formula; symmetry; system; theory; remark; result; measured
L21 Au2CeIn; -; -; r2SCAN; the magnetic order is undecided; magnetization M 0.00 μ_B/atom; -
NbAuAl2; P4/mmm; (212) surface; r2SCAN; -; specific surface energy 1.91 J m-2; -
full-Heusler Pd2ScSn; -; -; r2SCAN; -; average volume per atom 17.5 Å³ per atom; volume 17.19 Å³/atom (diffraction)
Al5HfNi2; I4/mmm, No. 139; -; r2SCAN; -; "elongation of the crystal's equilibrium form 1.01; flatness of the equilibrium crystal shape 1; percentage of total facet area from the dominant form in the equilibrium morphology 49 %; Wulff-shape surface energy Σγ_hkl A_hkl/ΣA_hkl 1.81 J m-2; ΔEf (5 nm particle) -0.374 eV per atom; sphericity of the equilibrium crystal shape 0.94"; -
CuErO8W2; P2/c, No. 13; -; r2SCAN; -; heat of formation -2.48 eV per atom; -
Cu6In6Sm; Immm, No. 71; -; RPBE; -; DFT-RPBE HCOO adsorption energy -1.98 eV; -
AlNO2Zn2; Cmc2_1, No. 36; -; r2SCAN+rVV10 for the defects, against the other code's G0W0 band edges; -; "p-type pinning level above the G0W0 valence band edge 2.49 eV; n-type doping limit below the G0W0 CBM 0.31 eV"; -
Hf5Sb3; Pnma, No. 62; -; PBEsol; -; "ρ 12.22 g cm⁻³; formation energy ΔEcp relative to the most competing phases 20 meV/atom; DOS(EF) 0.70 per eV per atom"; -